Task: estimate the G0W0 with the Bethe-Salpeter equation (from r²SCAN) result for Sc2MoO6 (P312).
Answer: calculated E_g^opt (G0W0+BSE) 3.06 eV, G0W0-BSE energy of the first direct exciton 3.06 eV and calculated exciton binding energy E_b accounted for in the optical band gap 0.59 eV

Q: What does G0W0 with the Bethe-Salpeter equation (from r²SCAN) give for CsMoAsO6 (Ima2)?
A: The calculated E_g^opt (G0W0+BSE) is 3.22 eV, the G0W0-BSE energy of the first direct exciton is 3.22 eV and the calculated exciton binding energy E_b accounted for in the optical band gap is 0.58 eV.

Task: estimate the G0W0 with the Bethe-Salpeter equation (from r²SCAN) result for Sr2SnSeS3 (Ama2, #40).
Answer: calculated E_g^opt (G0W0+BSE) 3.60 eV, G0W0-BSE energy of the first direct exciton 3.63 eV and calculated exciton binding energy E_b accounted for in the optical band gap 0.39 eV

Task: estimate the G0W0 with the Wannier-Mott model (from r²SCAN) result for rhombohedral CsGeCl3 (R3m) (remark: with the binding by the Wannier-Mott model).
Answer: calculated E_g^opt (G0W0+BSE) 3.23 eV

Q: What does G0W0 with the Bethe-Salpeter equation (from r²SCAN) give for CaMg2P2 (P-3m1, #164) (remark: estimated for the indirect exciton, with the direct one at 3.39 eV)?
A: The calculated E_g^opt (G0W0+BSE) is 2.41 eV.

Q: What does G0W0 with the Bethe-Salpeter equation (from r²SCAN) give for Ca3Lu(BO3)3 (Ama2)?
A: The calculated E_g^opt (G0W0+BSE) is 6.38 eV and the calculated exciton binding energy E_b accounted for in the optical band gap is 0.65 eV.

Q: What does G0W0 with the Bethe-Salpeter equation (from r²SCAN) give for β-magnesium molybdate?
A: The calculated E_g^opt (G0W0+BSE) is 4.21 eV, the G0W0-BSE energy of the first direct exciton is 4.26 eV and the calculated exciton binding energy E_b accounted for in the optical band gap is 2.24 eV.
Experimentally, MgMoO4 (C2/m) has an optical gap of 4.97 eV (the energy at which the edge's Urbach tails converge, from 100 to 500 K, by optical absorption, on a single crystal).

Q: What does G0W0 with the Bethe-Salpeter equation (from r²SCAN) give for AlSbO3 (R-3, #148) (remark: estimated for the indirect exciton, with the direct one at 5.10 eV)?
A: The calculated E_g^opt (G0W0+BSE) is 4.27 eV.